First-principles data

Q: What does r2SCAN+rVV10 give for ScZr4ZnSb2 (I4/mcm, No. 140)?
A: The mean atomic volume is 21.1 Å³ per atom.

Task: estimate the DFT-r2SCAN result for AgMg2GaS4 (I-42m, No. 121).
Answer: mean atomic volume 22.1 Å³ per atom

Task: estimate the r2SCAN+rVV10 result for MgBe4Te5 (Cmc2_1, No. 36).
Answer: mean atomic volume 24.3 Å³ per atom

Task: estimate the rev-vdW-DF2 result for Hf2N3H2 (R-3m, No. 166).
Answer: mean atomic volume 10.2 Å³ per atom

Q: What does DFT-r2SCAN give for NiPt2Si3 (P2_12_12_1, No. 19)?
A: The mean atomic volume is 14.1 Å³ per atom.

Q: What does DFT-r2SCAN give for Ba3Nb9O14Br (P4mm, No. 99)?
A: The mean atomic volume is 14.5 Å³ per atom.

Q: What does DFT-r2SCAN give for Mg2Ru3Al2 (I4/mmm, No. 139)?
A: The mean atomic volume is 15.0 Å³ per atom.

Task: estimate the DFT-r2SCAN result for tetragonal TlInTe2 (I4/mcm).
Answer: mean atomic volume 34.1 Å³ per atom
In the lab, it shows a volume of 32.28 Å³/atom (diffraction).

Q: What does DFT-r2SCAN give for Li2Mg30Zn8O39 (Cmmm, No. 65)?
A: The mean atomic volume is 9.5 Å³ per atom.

Q: What does DFT-r2SCAN give for BeAl2C2 (P6_3/mmc, No. 194)?
A: The mean atomic volume is 10.1 Å³ per atom.

Q: What does DFT-HSE06 give for KBa5(BO3)3Te (I4/mcm)?
A: The mean atomic volume is 18.6 Å³ per atom.

Q: What does DFT-r2SCAN give for ScIrTe (F-43m, No. 216)?
A: The mean atomic volume is 20.9 Å³ per atom.

Q: What does DFT-HSE06 give for PbCu12Be5Ge6Se24 (C2)?
A: The mean atomic volume is 21.2 Å³ per atom.

Task: estimate the DFT-r2SCAN result for BiIn2O3F3 (P2_1/c, No. 14).
Answer: mean atomic volume 13.4 Å³ per atom

Task: estimate the r2SCAN+rVV10 result for LaReO4F2 (P2_1/c, No. 14).
Answer: mean atomic volume 13.7 Å³ per atom

Task: estimate the r2SCAN+rVV10 result for ScInSe3 (R3m).
Answer: mean atomic volume 25.0 Å³ per atom